Computed values

r2SCAN predicts that Ti₂GeSi (space group P2₁/m) has an E_f of -0.71 eV atom⁻¹.

r2SCAN predicts that C15 Laves phase BaPd₂(331) has a surface energy of 0.91 J/m2.

r2SCAN gives intermetallic Ca₂MgZn₂ (space group Immm) an E_f of -0.22 eV atom⁻¹.

r2SCAN gives Rh2Ge (space group Pnma) a bulk modulus B_0 of 222 GPa.

RPA, on RPBE's structures predicts that intermetallic CaHg₃(0001) (space group P6₃/mmc) (sites: 1) (remark: relaxed again to a volume 11% larger than its try's) has a RPA adsorption energy of O of -0.47 eV.

r2SCAN gives the (101) surface plane of Zr₂Ta₂C₃ (zirconium tantalum carbide) (space group C2/m) a surface energy of 2.27 J/m2.

r2SCAN predicts that intermetallic MnCuZn₆ (space group P4/mmm) has a degree of elongation of the equilibrium particle shape of 1, a Wulff shape flatness of 1.08, a mean specific surface energy of the Wulff polyhedron of 0.98 J/m2, a formation energy of a 5 nm nanoparticle of 0.044 eV atom⁻¹, an equilibrium crystal shape (ECS) sphericity Ψ of 0.89 and an area fraction of {001} facets in the Wulff shape of 0.1 %.

HSE06 gives LiGaSi₂O₆ (space group C2/c) a calculated bandgap of 6.48 eV.

r2SCAN predicts that intermetallic Mn₅Fe₃(110) (space group Cmmm) has a surface energy of 1.92 J/m2.

r2SCAN gives ZrCr₅P₃ (zirconium chromium phosphide) (space group P2₁/m) a V/N of 13.5 Å^3/atom. As measured, it has a volume of 13.13 Å³/atom (293 K, diffraction).

r2SCAN+rVV10 gives RbLi2PS4 (space group I-42m) a density of 2.43 g/cm³, an energy relative to the most stable decomposition products of 7 meV/atom and a cohesive energy per atom of 3.61 eV atom⁻¹.

rev-vdW-DF2 predicts that AlSb₇(PO₄)₈ (space group Cm) has a magnetic moment per atom of 0.00 μB/atom.

r2SCAN+rVV10 predicts that Cs₂LiRuI₆ (cesium lithium ruthenium iodide) (space group P-3m1) (remark: the magnetic order is undecided) has a magnetic moment per atom of 0.00 μB/atom.

r2SCAN predicts that Zr₄Co₄Ge₇ (zirconium cobalt germanide) (space group I4/mmm) has an E_f of -0.56 eV atom⁻¹.

r2SCAN predicts that Y₆ZnGe₂S₁₄ (space group P3) has a rigidity modulus of 29 GPa and a modulus of elasticity of 76 GPa.

HSE06 gives tapiolite-(Mn) (manganese tantalate) a calculated bandgap of 3.12 eV.